DFT (LDA) gives trigonal Ge2Sb2Te5 (biaxial ε_∥ = -1.6%, (0001) plane) (remark: without LO-TO splitting) a highest zone-center phonon frequency of 177 cm⁻¹. When unstrained Ge2Sb2Te5 (alloy, P-3m1) is measured, the highest zone-centre phonon is 173.4 cm⁻¹ (Raman scattering at 633 nm).

r2SCAN+D4 gives La2O3 (P-3m1) (+2.4% biaxial strain in the (10-10) plane, other dimensions held) (remark: without LO-TO splitting) a highest zone-center phonon frequency of 427 cm⁻¹. As measured, unstrained La2O3 (P-3m1) has a highest zone-centre phonon of 408 cm⁻¹ (single crystal, Raman spectroscopy).

PET-MAD-S 1.6 (machine-learned potential) gives KCsFCl (P4/mmm, no. 123) (remark: without LO-TO splitting) a highest zone-center phonon frequency of 209 cm⁻¹.

DFT (LDA) predicts that WTa (Cmmm, no. 65) (remark: without LO-TO splitting) has a highest zone-center phonon frequency of 208 cm⁻¹.

MACE-MPA-0 (machine-learned potential) predicts that HfLa2SrO6 (P2_1/c, no. 14) (remark: without LO-TO splitting) has a highest zone-center phonon frequency of 634 cm⁻¹.

DFT-PBEsol gives α-Ga2O3 (R-3c, no. 167) (biaxial ε_∥ = -1%, (0001) plane) (remark: without LO-TO splitting) a highest zone-center phonon frequency of 683 cm⁻¹. In the lab, Ga2O3 (corundum, R-3c) shows a highest zone-centre phonon of 686.7 cm⁻¹ (film, Raman scattering).

DFT-PBE predicts that SbTaO4 (Cmmm, no. 65) (remark: without LO-TO splitting) has a highest zone-center phonon frequency of 706 cm⁻¹.

MACE-MPA-0 (machine-learned potential) predicts that GePb9 (R3m) (remark: without LO-TO splitting) has a highest zone-center phonon frequency of 154 cm⁻¹.

DFT-PBEsol predicts that L12 Pt3Mn (remark: without LO-TO splitting) has a highest zone-center phonon frequency of 210 cm⁻¹.

DFT (LDA) gives Sn2RbKO3 (R-3m, no. 166) (biaxial ε_∥ = -0.8%, (0001) plane) (remark: without LO-TO splitting) a highest zone-center phonon frequency of 732 cm⁻¹.

DFT-r2SCAN gives tetragonal YOCl ([001]–[100] shear strain: +1.12%) (remark: without LO-TO splitting) a highest zone-center phonon frequency of 524 cm⁻¹.

optB88-vdW gives zinc-blende GaP (remark: without LO-TO splitting) a highest zone-center phonon frequency of 343 cm⁻¹. When it is measured, the highest zone-centre phonon is 365 cm⁻¹ (zincblende, quoted experimental phonon frequency).

SevenNet-0 (machine-learned potential) predicts that Al2CoRu (P4/mmm, no. 123) (remark: without LO-TO splitting) has a highest zone-center phonon frequency of 359 cm⁻¹.

DFT-r2SCAN predicts that K4CdP2 (R-3m) (+0.8% uniaxial strain along [11-20]) (remark: without LO-TO splitting) has a highest zone-center phonon frequency of 345 cm⁻¹. Experiment gives unstrained K4CdP2 (R-3m) a highest zone-centre phonon of 355 cm⁻¹ (powder, far-infrared absorption).

AM05 predicts that half-Heusler MgCuSb (F-43m) (+0.75% biaxial strain in the (001) plane) (remark: without LO-TO splitting) has a highest zone-center phonon frequency of 222 cm⁻¹.

DFT-PBE gives GeSi5C5Sn (R3, no. 146) (biaxial ε_∥ = -2%, (0001) plane) (remark: without LO-TO splitting) a highest zone-center phonon frequency of 818 cm⁻¹.